First-principles data

crystal & space group & system & method & remark & result & experimental value \\
\hline
Pb$_5$S$_3$Te$_2$ & R$\bar{3}$m & (11$\bar{2}$0) surface plane, slab thickness = 8.6 Å & DFT (PBE) & - & electron affinity 3.5 eV & - \\
Ga$_6$Te$_2$SeS$_3$ & - & sheet & DFT (PBE) & doubtful & electron affinity 3.9 eV & - \\
WSSe & - & sheet & AM05 & doubtful & ionization energy 5.8 eV & - \\
SnGe$_3$C$_4$ & Pm & - & rev-vdW-DF2 & doubtful: it includes the strain energy of another functional's geometry & energy of mixing from GeC and SnC in the R-3m structure 50.75 meV/atom & - \\
NiAg & P-6m2 & (11-20) surface, 5.5 Å film & EAM (force field) & - & surface energy 1.2 J/m2 & - \\
Li2CuGe & F-43m & - & WC & - & density of states within about 0.2 eV of the Fermi level 0.257 states/eV per atom; mean Fermi velocity 9.512 10⁵ m/s & - \\
CoVB$_2$ & I$\bar{4}$m2 & (100) surface plane, slab thickness = 4.4 Å & DFT (PBEsol) & - & density of states within about 0.2 eV of the Fermi level 0.904 states/eV per atom & - \\
AlBN$_2$ & Cm & (010) surface plane, slab thickness = 4.1 Å & HSE06@PBE & - & ionization energy 5.8 eV & - \\
CdI2-type NiTe$_2$ & - & (10$\bar{1}$0) surface plane, slab thickness = 16.6 Å & r2SCAN+rVV10 & - & work function 4.9 eV & NiTe2 (P-3m1): work function 4.5 eV (single crystal, (0001) face, 300 K, low-energy cutoff in two-photon photoemission) \\
FeSO$_4$F & C2/c & - & SevenNet-0 (machine-learned potential) & not the ground state & bulk modulus 42 GPa & - \\
Ag$_2$SrGe$_2$ & I4/mmm & - & MS2 & - & density of states within about 0.4 eV of the Fermi level 0.321 states/eV per atom & - \\
antifluorite Mg2Ge & Fm-3m & Ag substituting for Mg, 1 in 32 & r2SCAN meta-GGA & - & lattice constant a 6.363 Å; mean distance from the doped site to its 4 nearest neighbours 2.812 Å; change in volume per atom -0.190 % & - \\
Al$_3$Co$_3$Ti$_2$ & P$\bar{4}$m2 & neutral Ti vacancy defect (Vac$_{Ti}$) (next to 8 Al and 4 Co), 32-atom supercell & DFT (PBE) & - & mean outward shift of the defect site's first shell of neighbours -0.063 Å; largest shift of a host atom 0.241 Å & - \\
fcc Pd & - & (111) surface plane, slab thickness = 11.4 Å & optB88-vdW & - & work function 5.5 eV & work function 5.44 eV ((111) face) \\
MoWReO$_9$ & P2/m & - & LAK & doubtful: it includes the strain energy of another functional's geometry & energy of formation -2.1 eV/atom & - \\
GaAl2PAs2 & P3m1 & (11-20) surface, 7.9 Å film & PET-MAD-S 1.6 (machine-learned potential) & - & surface energy 0.8 J/m2 & - \\
CuPt-ordered In$_2$AsSb & R3m & (11$\bar{2}$0) surface plane, slab thickness = 4.5 Å & HSE06 hybrid DFT & - & electron affinity 3.4 eV & - \\
SnGe7C4 & Cm & Al substituting for Ge (site 1 of 7), 1 in 21 & DFT (PBEsol) & - & density of states within about 0.4 eV of the Fermi level 0.116 states/eV per atom & - \\
Pt$_2$HfCa & Amm2 & (010) surface plane, slab thickness = 8.5 Å & DFT-LDA & - & work function 3.8 eV & - \\
TiIrSi2 & Pmc21 & (010) surface, 4.7 Å film & DFT (PBE) & doubtful: the k-mesh, or the interpolation on it, may be too coarse & density of states within about 0.2 eV of the Fermi level 0.734 states/eV per atom & - \\
Fe3Ni2 & R-3m & (0001) surface, 4.0 Å film & r2SCAN meta-GGA & - & net moment 2.0 μB/atom & - \\
Nb$_2$CAs MAX phase & - & - & DFT (PBEsol) & - & density of states within about 0.4 eV of the Fermi level 0.358 states/eV per atom & - \\
RbNaS3 & Cmc21 & - & revTPSS & - & mean electron mass 0.61 m_e & - \\
Cu$_2$SrS$_2$ & I4/mmm & (101) surface plane, slab thickness = 10.7 Å & DFT (PBEsol) & - & ionization energy 4.5 eV & - \\